Simulation summary

Crystal  Space group  System  Theory  Work function [eV]  observed
tetragonal Nb4CoSi(221)  P4/mcc, No. 124  spin-unpolarized  DFT-r2SCAN  4.09  -
monoclinic Mn6AlSi(10-2)  C2/m, No. 12  -  DFT-r2SCAN  4.27  -
tetragonal Co5Pt4(211)  I4/mmm, No. 139  -  DFT-r2SCAN  4.80  -
tetragonal Y5Ir3(301)  P4/ncc, No. 130  -  DFT-r2SCAN  3.10  -
Ni5(PO4)4  P-1  (010) surface  DFT-r2SCAN  7.68  -
monoclinic Ti3Nb2C4(20-3)  C2/m, No. 12  -  DFT-r2SCAN  3.87  -
tetragonal Gd2Zn(107)  I4/mmm, No. 139  -  DFT-r2SCAN  3.15  -
tetragonal LaCuAl3(100)  I4mm, No. 107  -  DFT-r2SCAN  3.91  -
monoclinic U2Al(201)  C2/m, No. 12  -  DFT-r2SCAN  3.47  -
hexagonal Ru7B3(10-10)  P6_3mc, No. 186  -  DFT-PBEsol  4.87  -
antiperovskite Sc3InN(210)  Pm-3m, No. 221  -  DFT-r2SCAN  3.33  -
hexagonal SrGaGe(10-14)  P6_3/mmc, No. 194  -  r2SCAN+rVV10  3.52  -
cubic lanthanum hexaboride(211)  Pm-3m, No. 221  -  DFT-r2SCAN  4.01  work function = 3.05 eV (single crystal, (211) face, 300 K, field-emission retarding potential)
Zr6N  P-3m1  (10-16) surface  DFT-r2SCAN  3.34  -
monoclinic Y6Sb5Se(131)  C2/m, No. 12  -  DFT-r2SCAN  3.61  -
orthorhombic La3Zn4Ga4(112)  Immm, No. 71  -  DFT-r2SCAN  3.60  -
hexagonal BaAg2(10-11)  P6/mmm, No. 191  -  DFT-r2SCAN  2.76  -
K2Hf3Se6  C2/m  (131) surface  DFT-r2SCAN  3.09  -
tetragonal FeNiPt2(111)  P4/mmm, No. 123  -  DFT-r2SCAN  5.15  -
tetragonal Ni5Rh4(301)  I4/mmm, No. 139  -  DFT-r2SCAN  4.94  -
orthorhombic SmNb2N4(001)  Pnma, No. 62  -  DFT-r2SCAN  2.97  -
AuCu3-type YIn3(111)  -  -  DFT (LDA)  4.23  -
rhombohedral Hf2ZrN2(01-15)  R-3m, No. 166  -  r2SCAN+rVV10  3.39  -
orthorhombic NbCo2B4(015)  Immm, No. 71  spin-unpolarized  DFT-r2SCAN  4.68  -